Formula, Space group, System, Functional, Remark, Result, expt.
ZrTaGe2, "Pmm2, #25", at a pressure of 10 GPa, DFT-PBEsol, -, lattice constant a 2.975 Å; lattice constant b 4.275 Å; lattice constant c 5.232 Å; density 10.42 g/cm³; mean distance to the nearest neighbour 2.733 Å; shortest distance from Zr to its first shell of neighbours 2.773 Å, -
LaYAl2O6, "P4/mmm, #123", "[001] axis strained by +1.6%, remaining dimensions unchanged", DFT-PBEsol, without LO-TO splitting, highest zone-center phonon frequency 781 cm⁻¹, -
tetragonal SrZrO3, I4/mcm, -, DFT-PBEsol, -, energy relative to the Pnma structure 11.35 meV/atom, -
IrCu, "P-6m2, #187", under uniaxial strain of -1.5% in the [1-100] direction, DFT-PBE, -, density of states within about 0.2 eV of the Fermi level 1.175 states/eV per atom; mean Fermi velocity 3.074 10⁵ m/s, -
Ta2NbCo9, "P-3m1, #164", under uniaxial strain of +3% in the [11-20] direction, DFT (r2SCAN), -, mean transverse strain -0.747 %, -
HfO2, "P6422, #181", at a pressure of 1 GPa, WC, doubtful: the cell's symmetry or starting geometry may have kept it from a lower structure, theoretical band gap 4.67 eV, HfO2 (phase not stated) at ambient pressure: band gap = 5.5 eV (approximate)
Ta2MoVC4, "R-3m, #166", "biaxially strained by +1.5% in the (0001) plane, cell otherwise fixed", DFT-PBEsol, -, theoretical band gap 0.00 eV, -
rock-salt NbN, -, -, r²SCAN+rVV10, -, volume 10.7 Å³ per atom, volume = 10.52 Å³/atom (diffraction)
HfNb2CN2, "P-3m1, #164", -, DFT-PBEsol, -, density of states within about 0.2 eV of the Fermi level 0.360 states/eV per atom, -
Zn4TeSe3, P-43m, at 2 GPa, Stillinger-Weber (force field), -, volume 23.7 Å³ per atom, -
Zr2WHfSi4, "Pm, #6", -, SevenNet-0 (machine-learned potential), -, lowest optical phonon at the zone centre (negative if imaginary) 89.08 cm⁻¹, -
LaTaO4, "I-4m2, #119", "[110] axis strained by +1%, remaining dimensions unchanged", HSE06@PBE, -, theoretical smallest direct gap 4.763 eV, -
Ba2ZnBi2, "Ibam, #72", under biaxial strain of -1.5% in the (010) plane, PBEsol+D3(BJ), doubtful: the gap is so narrow that the bands may be crossed or inverted, theoretical smallest direct gap 0.294 eV, -
SbVBr8, "P2, #3", -, PBE+D3(BJ), -, lattice constant a 6.423 Å; lattice constant b 7.649 Å; lattice constant c 6.563 Å; density 4.411 g/cm³; mean distance to the nearest neighbour 2.481 Å; β of the conventional cell 108.6 °, -
Pb2ZrTiO6, "I4mm, #107", "biaxially strained by +2% in the (100) plane, cell otherwise fixed", HSEsol, -, theoretical smallest direct gap 3.834 eV, -
protoenstatite (MgSiO3), -, under biaxial strain of -1.2% in the (001) plane, DFT (LDA), -, mean electron effective mass 0.44 electron masses, -